DFT results

crystal & space group & case & measured & method & remark & result \\
\hline
α-gallium oxide & R-3c & biaxially strained by +2% in the (0001) plane & unstrained Ga2O3 (α, corundum, R-3c): band gap 5.1 eV & GW (G₀W₀@PBE) & - & calculated band gap 4.0 eV \\
MoSi2-type Hf2Cu & - & uniaxial strain ∥ [001]: +2.4% & unstrained Hf2Cu (I4/mmm): volume 18.64 Å³/atom (diffraction) & DFT (r2SCAN) & - & volume 19 Å³/atom \\
CoCu & P-6m2 & - & - & WC & - & density of states within about 0.2 eV of the Fermi level 1.022 states/eV per atom; mean Fermi velocity 3.144 10⁵ m/s; spin polarisation near the Fermi level -65.62 %; largest spin moment on one atom 1.588 μB \\
orthorhombic InGaAlN3 & Cmc2_1 & biaxially strained by +1% in the (010) plane & - & DFT (PBEsol) & - & calculated band gap 1.4 eV \\
rhombohedral bismuth ferrite (BiFeO3) & R3c & - & BiFeO3 (perovskite): saturation moment per atom 0.01 μB (in a saturating field, 5 K, weak ferromagnetism of canted antiferromagnet, epitaxial film, SQUID magnetometry) & PW91 & not the ground state & net magnetic moment 0.6 μB/atom \\
orthorhombic Na2NiAlF7 & Imma & - & - & DFT (PBEsol) & - & volume 12 Å³/atom \\
L21 LuAu2In & - & - & volume 19.84 Å³/atom (diffraction) & DFT (r2SCAN) & - & volume 20 Å³/atom \\
Cu2AsCl & P3m1 & +1% biaxial strain in the (0001) plane & - & DFT (PBE) & - & calculated band gap 0.0 eV \\
trigonal NaYCr3O8 & P3m1 & - & - & PBE+U & - & formation energy -2.3 eV/atom \\
monoclinic SnGe2O6 & C2 & C2-ordered, unlike-pair fraction 67% & - & hybrid DFT (HSE06) & - & calculated band gap 4.5 eV \\
MnCoNi6 & P4/mmm & -1% uniaxial strain along [001] & - & SevenNet-l3i5 (machine-learned potential) & - & volume 11 Å³/atom \\
orthorhombic ordered W0.75Mo0.25Se2 & Imm2 & biaxially strained by -1% in the (001) plane & - & PBE+D3(BJ) & - & hole mass (harmonic mean over directions) 0.838 m_e; energy relative to the unstrained cell 1.919 meV/atom; mean in-plane stress, positive in tension -1.498 GPa \\
Ta3Nb3CN5 & Cm & - & - & MACE-MPA-0 (machine-learned potential) & - & shear modulus (Hill average) 168.3 GPa; Young's modulus (Hill average) 431.9 GPa; Poisson's ratio (Hill average) 0.283; longitudinal speed of sound in a polycrystal 6.959 km/s; transverse speed of sound in a polycrystal 3.829 km/s; elastic Debye temperature 573.2 K \\
trigonal WMoS3Se & P3m1 & uniaxial strain ∥ [1-100]: +3% & - & PBE+D3(BJ) & - & volume 18 Å³/atom \\
Bi2FeAlO6 & R3 & +3% biaxial strain in the (0001) plane & - & DFT (r2SCAN) & not the ground state & strain normal to the (0001) plane -1.181 % \\
rhombohedral LiAgCl2 & R-3m & - & - & DFT-LDA & - & volume 18 Å³/atom \\